[PBEsol] ordered Ge₀.₇₅Si₀.₂₅ (#115), pressurized to 4 GPa: cell volume per atom = 21 Å3/atom
[SOGGA] ordered PbSi₀.₅Ge₁.₅ (#8): cell volume per atom = 27 Å3/atom
[PBEsol] Cu₂In (#63), pressurized to 8 GPa: cell volume per atom = 14 Å3/atom
[PET-OMAD-S (machine-learned potential)] La₂Pd₂GeAs (#187), pressurized to 4 GPa: cell volume per atom = 21 Å3/atom
[r2SCAN] Be₅Hf (#191): cell volume per atom = 10 Å3/atom
[PET-OMAD-S (machine-learned potential)] ordered Ga₀.₅Al₀.₅N (#166), pressurized to 6 GPa: cell volume per atom = 9 Å3/atom
[B3LYP] SiGe (P3m1), at 6 GPa: cell volume per atom = 21 Å3/atom
[SevenNet-l3i5 (machine-learned potential)] GaAl₂N₂P (#156), uniaxial strain ∥ [112̄0]: -0.75%: cell volume per atom = 14 Å3/atom
[r2SCAN] La₆IrO₁₂ (#148), uniaxial strain ∥ [0001]: +2.4%: cell volume per atom = 16 Å3/atom
[HSE06] ordered Hf₀.₅Ti₀.₅Si₂ (#12): cell volume per atom = 15 Å3/atom
[r2SCAN+D3(BJ)-ATM] Sr₃Zn₃BiAs₂H₃ (#146), pressurized to 10 GPa: cell volume per atom = 17 Å3/atom
[r2SCAN+D3(BJ)-ATM] Au₂AsPO₈ (#5): cell volume per atom = 14 Å3/atom
[PBEsol] Zr5Sn (Cmmm): cell volume per atom = 22 Å3/atom
[SevenNet-l3i5 (machine-learned potential)] Bi₂Sn₃P₆ (#160): cell volume per atom = 23 Å3/atom
[AM05] cubic cadmium telluride, pressurized to 2 GPa: cell volume per atom = 34 Å3/atom [experimental value: CdTe (F-43m) at ambient pressure: volume 34.01 Å³/atom (diffraction)]
[MACE-MPA-0 (machine-learned potential)] K₂RuO₂Cl₄ (#139): cell volume per atom = 28 Å3/atom
[LDA] LiFeF6 (R-3): cell volume per atom = 10 Å3/atom
[PET-MAD-S 1.6+D3(BJ) (machine-learned potential)] BeZnAt₄ (#5): cell volume per atom = 38 Å3/atom
[r2SCAN+SOC] YCu4Zn2 (I4/mmm): cell volume per atom = 14 Å3/atom
[LDA] CsClF6 (R-3): cell volume per atom = 15 Å3/atom
[WC] Sr2CaBN3 (P4/mmm): cell volume per atom = 16 Å3/atom
[PET-OMAD-S (machine-learned potential)] GeSiC2 (R3m): cell volume per atom = 11 Å3/atom
[r2SCAN] Rb₂AuCl (#123): cell volume per atom = 32 Å3/atom
[PET-MAD-S 1.6 (machine-learned potential)] BaLaPd2P2 (P-3m1), at 6 GPa: cell volume per atom = 21 Å3/atom